Formula, Space group, System, Functional, Enthalpy of formation [eV atom⁻¹], experiment
CsCl-type cesium auride, Pm-3m, -, DFT-r2SCAN, -0.36, -
orthorhombic MnFeB2, Pmc21, -, DFT-PBE, -0.44, -
NaRaSF, R-3m, -, DFT-r2SCAN, -2.56, -
cubic NaReO3, Fd-3m, ISPIN = 1, DFT-r2SCAN, -1.67, -
orthorhombic CsAgCdS2, Cmme, -, r2SCAN+rVV10, -0.86, -
orthorhombic CsNbMoO6, Ima2, -, DFT-r2SCAN, -2.53, -
Cu3O4, I41/amd, -, DFT-r2SCAN, -0.61, -
monoclinic LiMnCrF6, P2/c, -, DFT-PBE, -2.59, -
orthorhombic LiLaMnTe3, Cmcm, -, DFT-r2SCAN, -1.23, -
tetragonal Sr2IrH5, P4/nmm, -, DFT-r2SCAN, -0.70, -
orthorhombic yttrium oxychloride, Pmmn, -, r2SCAN+D4, -3.42, "YOCl (P4/nmm): formation enthalpy = -1005 kJ/mol (powder, 298 K, solution calorimetry in 4 N HCl)"
tetragonal copper iron selenide, P-42m, -, DFT-PBE, -0.29, -
cubic LaY3, Pm-3m, ISPIN = 1, DFT-r2SCAN, 0.08, -
orthorhombic BaHgCdBi2, Pnma, -, DFT-r2SCAN, -0.50, -
hexagonal SrNi4Cu, P-6m2, -, DFT-r2SCAN, 0.00, -
tetragonal V9Ir3Si4, P-4m2, -, DFT-r2SCAN, -0.61, -
monoclinic Ti2O2F, C2/c, -, DFT-r2SCAN, -2.99, -
monoclinic Cs2AgTaS4, C2, -, HSEsol, -1.19, -
monoclinic Ca2CrVO6, P21/c, -, DFT-PBE, -2.60, -
hexagonal Li2MnN, P6/mmm, -, DFT-r2SCAN, -0.51, -
tetragonal TmAu2, I4/mmm, -, DFT-PBE, -0.90, -
orthorhombic RaTiO3, C2221, -, DFT-r2SCAN, -3.30, -
Ba2Rh2Ir2B, Imm2, -, DFT-r2SCAN, -0.32, -
orthorhombic OsIrB2, Pmm2, -, DFT-r2SCAN, -0.22, -